DFT results

Crystal; Space group; System; experiment; Theory; Magnetic moment [μB per atom]
FeBi2Se4; -; two-dimensional (2D) nanosheet, +3% biaxial strain in its plane; -; WC; 0.57
CoS2; No. 205; -; saturation moment per atom 0.28 μB (ground state); HSE06; 0.33
Mn6ZnGeC2; No. 123; +4.5% shear strain between [100] and [001]; -; PBEsol; 0.85
hcp Ni; -; -; Ni (Fm-3m): saturation moment per atom 0.616 μB (near 0 K); revPBE; 0.67
Cr2MoN3; P-3m1; -; -; PBEsol; 0.81
MnTaPSb; No. 156; at 2 GPa; -; PBEsol; 0.45
Hf3VO8; No. 115; at 6 GPa; -; PBEsol; 0.08
NiFe; R-3m; +1% uniaxial strain along [11-20]; unstrained Fe0.5Ni0.5 (alloy, Fm-3m): saturation moment per atom 1.69 μB (experimental value quoted from Swartzendruber et al.); PBE; 1.55
MgMnF4; Cmmm; on the lattice of MgCoF4; -; HSE06; 0.83
Mn3Ru3Sn2; No. 99; on the lattice of Mn3Co3Sn2; -; r2SCAN; 1.19
Fe4Ta2O9; No. 165; -1.5% biaxial strain in the (0001) plane; -; PBE; 1.07
Ni2PBr; No. 156; -; -; PBEsol; 0.15